First-principles data

- scheelite-type BaMoO$_{4}$ (I4$_{1}$/a, No. 88): r²SCAN mean atomic volume 16.8 Å³ per atom [experimental value: volume 16.67 Å³/atom (298 K, diffraction)]
- RbAg (Pm-3m): GGA-PBE formation energy from the elements 0.10 eV atom⁻¹
- HgBeCrF$_{4}$ (P4/n, No. 85): r²SCAN+rVV10 max. atomic moment 2.85 μ_B, J$_{s}$ 0.00 T, energy of the lowest non-ferromagnetic order relative to the ferromagnetic state -152 meV per magnetic atom
- Mn$_{4}$O$_{5}$ (P2$_{1}$/m, No. 11): r²SCAN+U calculated density 4.85 g/cm^3, formation energy with respect to competing phases 44 meV atom⁻¹, total DOS at the Fermi energy 0.03 per eV per atom
- TlIn(CN$_{2}$)$_{2}$ (I$\bar{4}$2d, No. 122): HSE theoretical band gap 3.76 eV
- PbFeO(BO$_{3}$) (Pnma, No. 62): HSE net magnetic moment μ 0.00 μB per atom
- LaFe$_{2}$PN (Cmcm, No. 63): r²SCAN formation energy from the elements -0.91 eV atom⁻¹
- U$_{2}$OSe$_{2}$ (P2$_{1}$2$_{1}$2$_{1}$, No. 19): r²SCAN+rVV10 theoretical band gap 0.16 eV
- PdF3 (R-3): HSE theoretical direct gap E$_{g}$^dir 2.54 eV
- ordered Au$_{3}$Se$_{0.5}$S$_{1.5}$ (P1, No. 1): HSE theoretical band gap 2.49 eV
- Tl$_{4}$SnS$_{3}$ (I4/mcm, No. 140): r²SCAN+rVV10 net magnetic moment μ 0.00 μB per atom
- Fe$_{3}$O$_{4}$ (Imma, No. 74), transition: Curie: r²SCAN+U fit to orders, Monte Carlo Curie temperature from energy mapping 683 K [experimental value: Fe3O4 (magnetite, Fd-3m): Curie temperature 578 °C (approximate)]
- MnFeF$_{5}$ (P4/n, No. 85): r²SCAN+U mean atomic volume 13.6 Å³ per atom
- Bi$_{4}$CuCoO$_{8}$ (P4/n, No. 85): r²SCAN+U max. atomic moment 2.49 μ_B, J$_{s}$ 0.00 T
- Wells' salt (CsAuCl$_{3}$): GGA-PBE calculated density 4.40 g/cm^3, formation energy with respect to competing phases -8 meV atom⁻¹, E$_{coh}$ per atom 2.71 eV atom⁻¹
- LiAgCu$_{2}$I$_{4}$ (P$\bar{4}$2m, No. 111): r²SCAN with spin-orbit coupling valley splitting energy at the top of the valence band with the r2SCAN meta-GGA 0.000 meV
- CdHfO3 (Pnc2): GGA-PBE mean atomic volume 13.1 Å³ per atom
- La$_{3}$Cu$_{3}$O$_{7}$ (Cm, No. 8): r²SCAN theoretical direct gap E$_{g}$^dir 0.78 eV
- YFe$_{3}$Co$_{2}$ (Cmmm, No. 65): r²SCAN net magnetic moment μ 1.76 μB per atom
- RbVI3 (P63/mmc): r²SCAN+rVV10 theoretical band gap 2.16 eV
- Dy$_{2}$CoCrO$_{6}$ (P2$_{1}$/c, No. 14): BEEF-vdW calculated density 8.07 g/cm^3
- BaAlF$_{5}$ (P2$_{1}$, No. 4): HSE theoretical band gap 10.01 eV
- Mg3WN4 (Cmcm): r²SCAN calculated density 4.85 g/cm^3, E$_{coh}$ per atom 5.07 eV atom⁻¹
- ordered Mg$_{0.5}$Cd$_{0.5}$F$_{2}$ (I4$_{1}$/a, No. 88): r²SCAN mean atomic volume 12.1 Å³ per atom
- LiFeRhO$_{4}$ (Imma, No. 74): r²SCAN+U formation energy from the elements -1.49 eV atom⁻¹
- AsCl5 (P-43m): r²SCAN+D4 calculated density 2.21 g/cm^3, formation energy with respect to competing phases 55 meV atom⁻¹
- CeW$_{4}$B$_{5}$ (Cmcm, No. 63): GGA-PBE mean atomic volume 12.0 Å³ per atom
- CuMnCrO$_{6}$ (P$\bar{1}$, No. 2): r²SCAN+U mean atomic volume 11.7 Å³ per atom
- HfBe$_{2}$C$_{2}$ (P$\bar{3}$m1, No. 164): r²SCAN theoretical band gap 0.00 eV
- NiMn$_{2}$P$_{3}$O$_{9}$F$_{3}$ (Cmc2$_{1}$, No. 36): r²SCAN+rVV10 formation energy from the elements -2.37 eV atom⁻¹
- Tl$_{2}$CaTa$_{2}$O$_{7}$ (C2/m, No. 12): PBEsol, harmonic minimum PBEsol ω$_{opt}$ at Γ (< 0 if imaginary) -88 cm^-1, PBEsol wavenumber of the highest mode at q = 0 with no LO-TO correction 784 cm^-1, minimum phonon wavenumber over wave vectors that double the unit cell (DFT-PBEsol, negative when imaginary) -149 cm^-1, most negative phonon frequency (PBEsol, 0 if no imaginary modes) -149 cm^-1, maximum lattice vibrational frequency at the PBEsol level 925 cm^-1
- Ba$_{3}$LaCrTc$_{3}$O$_{12}$ (Pmm2, No. 25): r²SCAN+U calculated density 7.05 g/cm^3, formation energy with respect to competing phases 29 meV atom⁻¹